First-principles data

We ran r2SCAN meta-GGA on LiMn2Rh5Sb2 in R3m and found that its V/N is 14.8 A^3/atom.
When SrOsSi in P4/nmm is calculated with r2SCAN meta-GGA, the V/N is 25.1 A^3/atom.
When ordered BaZr0.5Ti0.5O3 in Fm-3m is calculated with HSE06 hybrid DFT, the V/N is 13.6 A^3/atom.
In the lab, NaBF4 (Cmcm) shows a volume of 12.11 Å³/atom (diffraction). When sodium tetrafluoroborate in I-4 is calculated with DFT (PBE), the V/N is 22.4 A^3/atom.
We ran r²SCAN+rVV10 on CuGa2I7 in P1 and found that its V/N is 37.0 A^3/atom.
We ran r2SCAN meta-GGA on Li2BaF4 in I422 and found that its V/N is 14.3 A^3/atom.
We ran r²SCAN+U on CrVO5 in Cc and found that its V/N is 13.6 A^3/atom.
When SrPb2(PF6)F5 in P1 is calculated with DFT-LDA, the V/N is 13.9 A^3/atom.
We ran r²SCAN+rVV10 on PbCdSe2 in Pnma and found that its V/N is 27.1 A^3/atom.
When Tl2Zr(BO3)2 in R-3m is calculated with r²SCAN+rVV10, the V/N is 13.9 A^3/atom.
Experimentally, K3SbO3 (P213) has a volume of 20.81 Å³/atom (293 K, diffraction). When K3SbO3 in R3m is calculated with r²SCAN+rVV10, the V/N is 20.1 A^3/atom.
We ran r2SCAN meta-GGA on La3RhAu4Zn in Amm2 (non-spin-polarized) and found that its V/N is 23.8 A^3/atom.